Calculated properties

[HSE06] CsZr2N3 in No. 164: calculated band gap = 2.05 eV
[HSE06] Ga2GeO5 in No. 62: calculated band gap = 4.36 eV
[r2SCANh] Ti15Sn4WO40 in No. 1: calculated band gap = 1.11 eV
[LDA] TiTcSi in P-62m: calculated band gap = 0.00 eV
[HSE06] LaYO2(CN2) in No. 14: calculated band gap = 4.53 eV
[r2SCAN] Ta3Au2C2H2 in R-3m: calculated band gap = 0.00 eV
[r2SCANh] SrMg2P2 in No. 164: calculated band gap = 2.27 eV
[GW (G₀W₀@r2SCAN)] ordered Ba0.5Sr0.5I2 in No. 19, start: r²SCAN: calculated band gap = 6.03 eV
[HSE06] MgSb2O6 in P42/mnm: calculated band gap = 3.30 eV [experimental value: optical gap = 4.3 eV (powder, optical)]
[HSE06] scheelite-type NaReO4: calculated band gap = 5.14 eV
[HSE06] SnSi2O6 in No. 15: calculated band gap = 5.24 eV
[HSE06] SrNdAlGeO6 in No. 146 (remark: 4f levels left out): calculated band gap = 5.51 eV
[HSE06] Tl2Si2O5 in No. 225: calculated band gap = 4.03 eV
[HSE06] Ba3Ge2H2O6 in No. 166: calculated band gap = 5.63 eV
[r2SCAN] TiZnGa2 in No. 131: calculated band gap = 0.00 eV
[r2SCAN] Hf3Ti2Si3 in P63/mcm: calculated band gap = 0.00 eV
[HSE06] MgAlSi10BO24 in No. 1: calculated band gap = 6.37 eV
[HSE06 with spin-orbit coupling] TlGaTe2 in I4/mcm: calculated band gap = 0.72 eV [experimental value: band gap = 0.84 eV (thermal gap from electrical transport)]
[HSE06] CsBa2La4Al3Ti2Ta2O22 in P21/c: calculated band gap = 2.71 eV
[HSE06] Ga2AlN3 in Imm2: calculated band gap = 3.81 eV [experimental value: Ga2AlN3 (alloy, P63mc): band gap = 4.09 eV (film, photoluminescence peak)]
[HSE06] Ti6WO15 in No. 11: calculated band gap = 2.74 eV
[HSEsol] SrCu16Be7SnSi7Te32 in No. 35: calculated band gap = 0.75 eV
[HSE06] YRhO3 in No. 63: calculated band gap = 3.03 eV
[PBEsol] PtSi2 in Fm-3m: calculated band gap = 0.00 eV